## Ta3O6N in Cc
r2SCAN results
magnetic moment per atom: 0.0 μB/atom

## LiCaSb in Pnma
HSE06+D3 results
magnetic moment per atom: 0.0 μB/atom

## TaWH2 in Pmna, element: H
PET-MAD, harmonic (on a structure that the potential relaxed and DFT didn't) results
lowest Γ-point optical phonon frequency from a machine-learned potential (negative if imaginary): 71 1/cm
maximum phonon frequency at Γ from a machine-learned interatomic potential (no NAC): 1626 1/cm
lowest phonon frequency at cell-doubling wavevectors from a machine-learning potential (negative if imaginary): -22 1/cm
MLIP minimum phonon frequency ω_min (negative if imaginary, otherwise 0): -22 1/cm
upper limit of the phonon spectrum predicted by an ML potential: 1707 1/cm

## Ti3Te in Pm-3n
r2SCAN+rVV10 results
volume per atom: 17 Å^3/atom

## LiMg2Sn in I4/mmm
r2SCAN, from the optical spectrum results
plasma frequency of the Drude term: 4.22 eV

## Cs2TeSeS in Cm
at 0 K, r2SCAN results
largest clamped electro-optic coefficient: 29.39 pm/V
largest n³r at constant strain: 356.4 pm/V
maximum clamped n³r/ε (ε along the applied field): 35.63 pm/V

## strontium lanthanum titanium oxide (SrLa₄Ti₄O₁₅) in P3c1, No. 158
r2SCAN results
calculated VBM–CBM gap: 3.4 eV
experimental value: SrLa4Ti4O15 (P-3c1): band gap = 3.82 eV (powder, diffuse reflectance onset)

## Mg2AlSi3 in P4/mmm
r2SCAN results
formation energy: 0.2 eV atom⁻¹

## CsCl-type ScPt, wavelength: 633, thickness: 10
PBE, for the best-conducting or the mean polarisation results
first plasmon energy E_p (best-conducting or mean polarisation): 2.42 eV

## calcium fluoride (Ca₇F₁₂) in P1̄, No. 2
HSE06 results
calculated VBM–CBM gap: 0.8 eV

## Na₃BO₃ (trisodium orthoborate) in P2₁/c, No. 14
r2SCAN results
calculated minimum direct band gap: 4.00 eV

## NaI in P63/mmc
r2SCAN results
bulk modulus: 13 GPa
experimental value: NaI (rocksalt, Fm-3m): bulk modulus = 15.1 GPa (293 K)

## LiBr(ClO₂) in C2/m, No. 12
r2SCAN+D4 results
ε(0): 6

## tetradymite (Bi₂Te₂S) in R3̄m, No. 166
HSE06 results
calculated VBM–CBM gap: 0.8 eV
experimental value: band gap = 0.22 eV (polycrystal, from the Seebeck coefficient against temperature)

## ordered Cs₀.₅Na₀.₅VO₃ in C2/c, No. 15
HSE06 results
calculated minimum direct band gap: 4.80 eV

## ordered AuIn₀.₅Ga₀.₅S₂ in P2/m, No. 10
r2SCAN results
magnetic moment per atom: 0.0 μB/atom

## intermetallic CsCd₂ in Pmmn, No. 59
LDA results
magnetic moment per atom: 0.0 μB/atom

## CsHgBO₃ in P2₁3, No. 198
an optimally tuned hybrid with spin-orbit coupling results
calculated VBM–CBM gap: 2.8 eV

## NaZnSb in P63mc, temperature: 300
PET-OMAD, anharmonic (SCPH), static frequency at 300 K (on a structure that the potential relaxed and DFT didn't) results
static frequency of the lowest Γ-point optical phonon at 300 K from SCPH with a machine-learned potential: 74 1/cm

## ordered Ba₀.₅Sr₀.₅Be₂N₂ in I422, No. 97
r2SCAN results
volume per atom: 13 Å^3/atom

## Li₂LuSbS₄ in C2, No. 5
an optimally tuned hybrid (PBE-based, with a spin-orbit correction) results
calculated direct–fundamental bandgap difference (optimally tuned hybrid functional): 0.01 eV

## intermetallic LiCdIn in P6̄m2, No. 187
r2SCAN, from the optical spectrum results
plasma frequency of the Drude term: 6.20 eV

## bismuth scandium bromide (BiScBr₆) in R3̄, No. 148
r2SCAN+rVV10 results
magnetic moment per atom: 0.0 μB/atom

## lithium copper germanide (Li₅Cu₂Ge₂) in P3̄m1, No. 164
r2SCAN+rVV10 results
photon-energy span of the hyperbolic band: 0.33 eV
CIELAB chroma C*_ab: 33
CIELAB lightness: 78
red–green coordinate a*: -3
CIE 1976 colour parameter b*: 33
smallest principal value of ħω_p: 1.56 eV